tetragonal Si2CGe (space group I-42d) by DFT-LDA -> volume per atom 14.6 Å3/atom
monoclinic Ni2Ag5 (space group C2/m) by r2SCAN meta-GGA -> volume per atom 15.3 Å3/atom
hexagonal Ca2AuCuP2 (space group P-6m2), biaxially strained by -0.5% in the (10-10) plane by HSE06 hybrid DFT -> volume per atom 19.7 Å3/atom
tetragonal MgTiN2 (space group I41/amd) by HSE06 hybrid DFT -> volume per atom 9.6 Å3/atom
Ni6AlSi (space group P4/mmm) by r²SCAN+rVV10 -> volume per atom 10.6 Å3/atom
monoclinic iron chromium sulfide (FeCr2S4) (space group C2/m), pressure: 3 GPa by DFT (PBEsol) -> volume per atom 12.6 Å3/atom; vs experiment: FeCr2S4 (Fd-3m) at ambient pressure: volume = 17.85 Å³/atom (diffraction)
tetragonal SrCaAuSb (space group I-4m2) by HSE06 hybrid DFT -> volume per atom 28.7 Å3/atom
NiB (space group Pnma) by DFT (PBEsol) -> volume per atom 7.9 Å3/atom; vs experiment: NiB (Cmcm): volume = 8.02 Å³/atom (diffraction)
L10 NbIr by DFT-LDA -> volume per atom 15.3 Å3/atom; vs experiment: volume = 15.68 Å³/atom (diffraction)
rhombohedral InGa4PAs4 (space group R3m), biaxially strained by -0.75% in the (0001) plane by HSE06 hybrid DFT -> volume per atom 23.2 Å3/atom
trigonal RbK3Na2Sb2 (space group P3m1) by LC-ωPBE -> volume per atom 37.7 Å3/atom
tetragonal CsCaP (space group P4/nmm), biaxially strained by -0.5% in the (001) plane by r2SCAN meta-GGA -> volume per atom 34.7 Å3/atom
trigonal LiHfSe2 (space group P-3m1) by SCAN+rVV10 -> volume per atom 19.3 Å3/atom
wurtzite indium antimonide by DFT (PBEsol) -> volume per atom 34.6 Å3/atom; vs experiment: InSb (F-43m): volume = 33.85 Å³/atom (diffraction)
orthorhombic BeZn4Se3Te2 (space group Imm2), uniaxial [010] strain of -0.5% by DFT (PBEsol) -> volume per atom 23.3 Å3/atom
rhombohedral Sc3YO6 (space group R-3) by DFT (PBEsol) -> volume per atom 12.5 Å3/atom
LaSc3Se4O4 (space group C2) by MACE-MPA-0 (machine-learned potential) -> volume per atom 17.0 Å3/atom
tetragonal KRb2BP2 (space group I4/mmm) by DFT (PBEsol) -> volume per atom 34.6 Å3/atom
monoclinic In4PAsSb2 (space group Cm) by DFT (PBEsol) -> volume per atom 30.6 Å3/atom
LaYCu2S4 (space group P-3m1), -0.75% biaxial strain in the (11-20) plane by optB88-vdW -> volume per atom 27.6 Å3/atom
tetragonal Mg5PdAl (space group P4/mmm) by HSE06 hybrid DFT -> volume per atom 20.6 Å3/atom
YNi3Cu2 (space group P6/mmm) by vdW-DF3-opt2 -> volume per atom 13.6 Å3/atom
rhombohedral In3AlPAs3 (space group R3m), uniaxial [1-100] strain of -3% by DFT (PBEsol) -> volume per atom 25.7 Å3/atom
NaCl-type gallium telluride, uniaxial [111] strain of -1% by rMS-RPBEl -> volume per atom 25.1 Å3/atom; vs experiment: unstrained GaTe (C2/m): volume = 29.94 Å³/atom (diffraction)